Calculated properties

At the HSE06 level, NaH2BS3O12 [P1, triclinic] shows a calculated least direct gap of 8.47 eV.

At the r²SCAN level, Co3GaSn2 [P6/mmm, hexagonal] shows a calculated band gap of 0.00 eV.

According to HSE06, CuAuI2 [Cmme] has a calculated band gap of 2.17 eV.

According to r²SCAN+rVV10, Mg3As2Cl12 [P3, trigonal] has a volume of 25.1 Å³/atom.

At the r²SCAN level, RbZnP3O9 [R3, rhombohedral] shows a density of 2.88 g/cm³, an energy above competing phases of 35 meV/atom and a cohesive energy of 4.99 eV/atom.

At the PBE level, ilmenite-type magnesium metagermanate [R-3, rhombohedral] shows a calculated least direct gap of 3.81 eV. When MgGeO3 (Pbca) is measured, the optical gap is 5.68 eV (polycrystal, 295 K, diffuse reflectance).

According to r²SCAN, Ti3Mn3H [Fd-3m, cubic] has a calculated band gap of 0.00 eV.

At the LDA level, RhPb3 [I-42m, tetragonal] shows a formation energy of -0.01 eV/atom.

At the r²SCAN level, NaAl(SO4)2 (sodium aluminum sulfate) [C2/m, monoclinic] shows a density of 2.89 g/cm³, an energy above competing phases of -5 meV/atom and a cohesive energy of 4.79 eV/atom. When it is measured, the density is 2.85 g/cm³ (monoclinic).

According to HSE06, CdPoO3 [Pna21, orthorhombic] has a calculated least direct gap of 3.99 eV.

According to r²SCAN, Sc3Co2CuC3 [Cccm, orthorhombic] has a largest atomic moment of 1.28 μB, a magnetisation of 0.00 T, a size of the spin polarisation at Fermi level of 0.0 % and a lead of parallel spins over the best other order of -95 meV per magnetic atom.

According to PBE, cotunnite-type SrCl2 [Pnma] has a density of 3.28 g/cm³, an energy above competing phases of 26 meV/atom and a cohesive energy of 4.00 eV/atom. Measurements on SrCl2 (Fm-3m) find a cohesive energy of 295.9 kcal/mol. Measurements on SrCl2 (cubic, Fm-3m) find a density of 3.05 g/cm³.